{"formula": "NiPt6Si2", "sg": "C2/m", "xc": "r2SCAN", "electronic density of states N(E_F) with SO coupling [per eV per atom]": 0.46, "atomization energy per atom with SOC [eV atom⁻¹]": 5.41}
{"formula": "Eu2FK5O13Si4", "sg": "P2_1/m", "xc": "r2SCAN", "μ_0M [T]": 0.37}
{"formula": "ordered Ba0.5Sr0.5AgO2", "sg": "I4/mmm", "xc": "r2SCAN", "unscreened Drude ħω_p [eV]": 4.36, "smallest principal value of unscreened ħω_p [eV]": 0.52, "lowest-energy plasmon [eV]": 2.37, "onset of interband transitions [eV]": 1.78, "spectral width of the transmission window above the plasmon [eV]": 0.00, "opaque-surface solar absorptance α_sol [%]": 54}
{"formula": "C12H14MnN4O14", "sg": "P-1", "xc": "r2SCAN+U+rVV10", "volume per atom [Å³ per atom]": 9.3, "measured": "volume 9.99 Å³/atom (297 K, diffraction)"}
{"formula": "CuGe3Pd4Sr2", "sg": "P-4m2", "xc": "r2SCAN", "σ_abs/V for a small spherical nanoparticle in water at λ = 400–700 nm [μm²/μm³]": 31, "σ_abs/V for a small spherical nanoparticle in water at λ = 700–1350 nm [μm²/μm³]": 5.9}
{"formula": "Ba2MnNbO6", "sg": "C2/c", "xc": "r2SCAN+U", "EFG V_zz (Ba) [×10²¹ V/m²]": 3.19, "EFG asymmetry (Ba)": 0.87, "magnitude of e²qQ/h at the Ba site [MHz]": 18.2, "highest NQR transition frequency for Ba [MHz]": 10.2, "EFG V_zz (Mn) [×10²¹ V/m²]": -3.14, "EFG asymmetry (Mn)": 0.42}
{"formula": "AgO6RhTe", "sg": "P-31c", "xc": "r2SCAN", "B_0 [GPa]": 93}
{"formula": "Ni3Rh8", "sg": "C2/m", "xc": "r2SCAN", "D(E_F) [per eV per atom]": 1.23}
{"formula": "Ag5Al5Ca2", "sg": "Pmmm", "xc": "r2SCAN", "spectral extent of optical hyperbolicity [eV]": 0.00, "average interband ε₂ between 800 and 2500 nm": 31}
{"formula": "SiTa2Zr", "sg": "Cmcm", "xc": "r2SCAN", "L* value": 77, "CIELAB red-green coordinate a*": 0.00, "b* value": 3, "colour coordinate C* (CIELAB)": 3}
{"formula": "PtRh3Si2", "sg": "Pmc2_1", "xc": "r2SCAN", "ε_2 at 0.5 eV excluding the intraband (Drude) term": 71, "ε_2 at 0.75 eV excluding the intraband (Drude) term": 51, "ε_2 at 1 eV excluding the intraband (Drude) term": 39, "ε_2 at 1.25 eV excluding the intraband (Drude) term": 39, "ε_2 at 1.5 eV excluding the intraband (Drude) term": 25, "ε_2 at 2 eV excluding the intraband (Drude) term": 20}
{"formula": "AgNa2Sb", "sg": "Cmcm", "xc": "r2SCAN+rVV10", "conduction-band effective mass along b [m0]": 0.24, "electron effective mass along the c axis [m0]": 0.52, "a-axis electron effective mass [m0]": 0.76}